{"compound": "CdSe", "space_group": "P42/mnm", "method": "DFT-HSE06", "lattice constant a [Å]": 7.476, "lattice constant c [Å]": 4.366, "density [g/cm³]": 5.210, "mean distance to the nearest neighbour [Å]": 2.635, "shortest distance between two atoms [Å]": 2.635, "measured": "CdSe (P63mc): density 5.66 g/cm³"}
{"compound": "orthorhombic Pd5Au2Cu", "space_group": "Pbam, no. 55", "method": "DFT-r2SCAN", "lattice constant a [Å]": 5.579, "lattice constant b [Å]": 11.14, "lattice constant c [Å]": 3.902}
{"compound": "tetragonal Ca2MgPd3Sb4", "space_group": "P-4m2, no. 115", "system": "Sc_Ca, 1-in-8 replacement", "method": "DFT-r2SCAN", "lattice constant a [Å]": 4.389, "lattice constant c [Å]": 11.94, "mean distance from the doped site to its 16 nearest neighbours [Å]": 3.516, "change in volume per atom [%]": -0.804}
{"compound": "orthorhombic Ag2BiInS4", "space_group": "Pmn21, no. 31", "system": "Cl_S (site 2 of 3), 12.5% Cl-doped", "method": "DFT-r2SCAN", "lattice constant a [Å]": 8.757, "lattice constant b [Å]": 7.032, "lattice constant c [Å]": 6.923, "mean distance from the doped site to its 4 nearest neighbours [Å]": 2.856, "change in volume per atom [%]": 2.470}
{"compound": "triclinic Fe2Bi5O12", "space_group": "P-1, no. 2", "system": "S_O (site 3 of 4), 1-in-24 replacement", "method": "DFT-r2SCAN", "remark": "not the ground state", "lattice constant a [Å]": 5.846, "lattice constant b [Å]": 7.033, "lattice constant c [Å]": 7.560, "mean distance from the doped site to its 4 nearest neighbours [Å]": 2.708, "change in volume per atom [%]": 4.635}
{"compound": "L1₁-ordered PtCu", "system": "Sn_Pt, 25% Sn-doped", "method": "DFT-r2SCAN", "lattice constant a [Å]": 2.749, "lattice constant c [Å]": 13.06, "mean distance from the doped site to its 12 nearest neighbours [Å]": 2.721, "change in volume per atom [%]": 4.625}
{"compound": "cubic Co4InO8", "space_group": "F-43m, no. 216", "system": "Ni_Co, 1-in-8 replacement", "method": "DFT-r2SCAN", "lattice constant a [Å]": 8.150, "mean distance from the doped site to its 6 nearest neighbours [Å]": 1.895, "change in volume per atom [%]": 0.078}
{"compound": "monoclinic Sc3Ag2Ga4", "space_group": "C2/m, no. 12", "method": "DFT-r2SCAN", "lattice constant a [Å]": 10.09, "lattice constant b [Å]": 4.421, "lattice constant c [Å]": 8.234, "density [g/cm³]": 6.375, "mean distance to the nearest neighbour [Å]": 2.672, "β of the conventional cell [°]": 116.8}
{"compound": "monoclinic yttrium oxyorthogermanate", "space_group": "C2/c, no. 15", "method": "DFT-HSE06", "lattice constant a [Å]": 14.82, "lattice constant b [Å]": 6.860, "lattice constant c [Å]": 10.52, "β of the conventional cell [°]": 121.8, "measured": "b = 6.829 Å (300 K, powder XRD, on the paper's own axes)"}
{"compound": "Cs3IrO4", "space_group": "I4/mmm", "system": "N substituting for O, 1 in 16", "method": "DFT-r2SCAN", "lattice constant a [Å]": 6.840, "lattice constant c [Å]": 7.857, "mean distance from the doped site to its nearest neighbour [Å]": 1.715, "change in volume per atom [%]": 0.425}
{"compound": "BaAu3Ge", "system": "slab cut parallel to the (100) plane, thickness: approx. 12 Å, indexing: ordered cell", "method": "DFT-PBEsol", "lattice constant a [Å]": 4.747, "lattice constant b [Å]": 10.07, "mean distance to the nearest neighbour [Å]": 2.683, "height between the outermost atoms [Å]": 9.764}
{"compound": "orthorhombic HgNO3I", "space_group": "Pnma, no. 62", "method": "HSE06+D3", "lattice constant a [Å]": 7.527, "lattice constant b [Å]": 5.416, "lattice constant c [Å]": 12.37, "density [g/cm³]": 5.130, "mean distance to the nearest neighbour [Å]": 1.713, "mean spacing of the layers [Å]": 6.185}
{"compound": "orthorhombic In4GaP3Sb2", "space_group": "Imm2, no. 44", "method": "DFT-HSE06", "lattice constant a [Å]": 4.277, "lattice constant b [Å]": 4.298, "lattice constant c [Å]": 30.44, "density [g/cm³]": 5.136, "mean distance to the nearest neighbour [Å]": 2.602, "mean distance from Ga to its 4 nearest neighbours [Å]": 2.558}
{"compound": "Ta2Te3", "space_group": "C2/m", "method": "r2SCAN+D3(BJ)", "lattice constant a [Å]": 14.60, "lattice constant b [Å]": 3.514, "lattice constant c [Å]": 12.24, "density [g/cm³]": 9.415, "mean distance to the nearest neighbour [Å]": 2.797, "β of the conventional cell [°]": 123.2, "measured": "b = 3.5, c = 12.237 Å (powder, Guinier X-ray diffraction, on the paper's own axes)"}
{"compound": "trigonal La3FeAl3Si2", "space_group": "P31m, no. 157", "system": "Ge_Si, 1-in-6 replacement", "method": "DFT-r2SCAN", "lattice constant a [Å]": 7.162, "lattice constant c [Å]": 4.404, "mean distance from the doped site to its 9 nearest neighbours [Å]": 3.041, "change in volume per atom [%]": 0.370}
{"compound": "MgCu2SiSe4", "space_group": "I-42m", "system": "Ge substituting for Si, 1 in 4", "method": "DFT-r2SCAN", "lattice constant a [Å]": 5.689, "lattice constant c [Å]": 10.92, "mean distance from the doped site to its 4 nearest neighbours [Å]": 2.395, "change in volume per atom [%]": 0.775}
{"compound": "orthorhombic CuPtBiS3", "space_group": "P212121, no. 19", "method": "DFT-HSE06", "lattice constant a [Å]": 4.998, "lattice constant b [Å]": 7.739, "lattice constant c [Å]": 12.76, "density [g/cm³]": 7.591, "mean distance to the nearest neighbour [Å]": 2.366, "shortest distance between two atoms [Å]": 2.304, "measured": "a = 4.925, b = 7.715, c = 12.838 Å (diffraction, on the paper's own axes)"}
{"compound": "MoOCl4", "space_group": "I4", "system": "N substituting for O, 1 in 4", "method": "r2SCAN+D3(BJ)", "lattice constant a [Å]": 8.280, "lattice constant c [Å]": 4.040, "mean distance from the doped site to its nearest neighbour [Å]": 1.686, "change in volume per atom [%]": -1.095}
{"compound": "rhombohedral V3C2", "space_group": "R-3c, no. 167", "method": "DFT-r2SCAN", "lattice constant a [Å]": 5.061, "lattice constant c [Å]": 13.75}
{"compound": "NbZn15Se16", "space_group": "I-43m", "method": "DFT-PBEsol", "lattice constant a [Å]": 11.32}
{"compound": "tetragonal RhCo3Al4", "space_group": "P4/mmm, no. 123", "system": "Ru_Rh, 1-in-4 replacement", "method": "DFT-r2SCAN", "lattice constant a [Å]": 2.870, "lattice constant c [Å]": 11.42, "mean distance from the doped site to its 14 nearest neighbours [Å]": 2.682, "change in volume per atom [%]": 0.088}
{"compound": "triclinic In3Al3PAs5", "space_group": "P1, no. 1", "method": "DFT-r2SCAN", "lattice constant a [Å]": 4.138, "lattice constant b [Å]": 8.260, "lattice constant c [Å]": 9.269}
{"compound": "AgGa2Se4", "space_group": "P-42m", "method": "DFT-r2SCAN", "lattice constant a [Å]": 5.314, "lattice constant c [Å]": 6.316}
{"compound": "rhombohedral Mg2Pd4AuBi", "space_group": "R-3m, no. 166", "method": "DFT-r2SCAN", "lattice constant a [Å]": 4.550, "lattice constant c [Å]": 22.84, "density [g/cm³]": 10.71, "mean distance to the nearest neighbour [Å]": 2.736, "shortest distance between two atoms [Å]": 2.686}
{"compound": "monoclinic ZrSeTe", "space_group": "Cm, no. 8", "system": "Sb_Te (site 1 of 4), 1-in-12 replacement", "method": "r2SCAN+D3(BJ)", "lattice constant a [Å]": 14.70, "lattice constant b [Å]": 3.863, "lattice constant c [Å]": 13.48, "mean distance from the doped site to its 3 nearest neighbours [Å]": 2.908, "change in volume per atom [%]": -1.075}
{"compound": "tetragonal TiNi6Ge", "space_group": "P4/mmm, no. 123", "system": "Fe_Ni (next to 8 Ni and 4 Ti), 1-in-24 replacement", "method": "DFT-PBEsol", "lattice constant a [Å]": 3.547, "lattice constant c [Å]": 7.071, "mean distance from the doped site to its 12 nearest neighbours [Å]": 2.511, "change in volume per atom [%]": 0.148}
{"compound": "rhombohedral bismuth selenide", "space_group": "R-3m, no. 166", "system": "Re_Bi, 1-in-14 replacement", "method": "r2SCAN+rVV10", "lattice constant a [Å]": 4.126, "lattice constant c [Å]": 29.00, "mean distance from the doped site to its 6 nearest neighbours [Å]": 2.583, "change in volume per atom [%]": -1.844}
{"compound": "orthorhombic InAl4Te7", "space_group": "Pmn21, no. 31", "system": "Ga_In, 1-in-4 replacement", "method": "DFT-r2SCAN", "lattice constant a [Å]": 17.27, "lattice constant b [Å]": 7.079, "lattice constant c [Å]": 6.941, "mean distance from the doped site to its 7 nearest neighbours [Å]": 3.579, "change in volume per atom [%]": -0.116}
{"compound": "trigonal Pd2Ge", "space_group": "P31m, no. 157", "system": "Pt_Ge (site 2 of 2), 1-in-9 replacement", "method": "DFT-r2SCAN", "lattice constant a [Å]": 6.704, "lattice constant c [Å]": 3.517, "mean distance from the doped site to its 9 nearest neighbours [Å]": 2.732, "change in volume per atom [%]": 1.054}
{"compound": "rhombohedral InGaSSe2", "space_group": "R3m, no. 160", "method": "r2SCAN+D3(BJ)", "lattice constant a [Å]": 3.875, "lattice constant c [Å]": 28.16, "density [g/cm³]": 5.096, "mean distance to the nearest neighbour [Å]": 2.436, "mean spacing of the layers [Å]": 9.385}
{"compound": "tetragonal Ta2CrB2", "space_group": "P4/mbm, no. 127", "method": "DFT-r2SCAN", "lattice constant a [Å]": 5.917, "lattice constant c [Å]": 3.222, "measured": "a = 5.905, c = 3.231 Å (powder, experimental cell quoted from ICSD 613557)"}
{"compound": "CoFCl", "system": "two-dimensional structure", "method": "DFT-PBEsol", "lattice constant a [Å]": 3.298, "lattice constant b [Å]": 5.066, "height between the outermost atoms [Å]": 3.120}